Computed values

When La2(CN2)NCl (space group Cmmm) is calculated with HSE06, the calculated band-gap energy is 2.74 eV.

When W$_7$RuY$_{16}$O$_{48}$ (space group No. 1) is calculated with r²SCAN, the calculated band-gap energy is 0.51 eV.

When Ti$_2$PdPb$_{27}$O$_{33}$ (space group No. 1) is calculated with HSE06, the calculated band-gap energy is 2.36 eV.

We ran HSE06 on Zn$_2$As$_2$O$_7$ (space group No. 12) and found that its calculated band-gap energy is 4.16 eV.

In experiments on CrSi2 (P6222), the band gap is 0.35 eV. When C40 CrSi$_2$ is calculated with HSE06, the calculated band-gap energy is 1.38 eV.

In experiments on Zn2BO4H (P21), the band gap is 5.33 eV (powder, 295 K, diffuse reflectance). We ran HSE06 on Zn$_2$BO$_4$H (space group No. 4) and found that its calculated band-gap energy is 5.05 eV.

When Sn$_2$KBr$_5$ (space group No. 140) is calculated with HSE06, the calculated band-gap energy is 2.98 eV.

We ran HSE06+D3 on Ge2P2Se5 (space group P-3m1) and found that its calculated band-gap energy is 0.53 eV.

When MgHgTe2 (space group R3m) is calculated with DD-r²SCANH with spin-orbit coupling, the calculated band-gap energy is 0.91 eV.

When InSbS$_4$ (space group No. 10) is calculated with HSE06, the calculated band-gap energy is 0.99 eV.

We ran r²SCAN on Ti3TaN4 (space group Pm-3m) and found that its calculated band-gap energy is 0.00 eV.

When NaCl-type BaPo is calculated with r²SCAN+rVV10, the calculated band-gap energy is 1.75 eV.

When La3YO6 (space group Ia-3) is calculated with DD-r²SCANH with spin-orbit coupling, the calculated band-gap energy is 5.45 eV.

When Zr$_3$Te$_2$S$_4$ (space group No. 156) is calculated with HSE06+D3, the calculated band-gap energy is 0.00 eV.

We ran HSE06 on MnMg$_3$Te$_4$ (space group No. 31) and found that its calculated band-gap energy is 3.28 eV.

When Li2CuAl (space group F-43m) is calculated with r²SCAN, the calculated band-gap energy is 0.00 eV.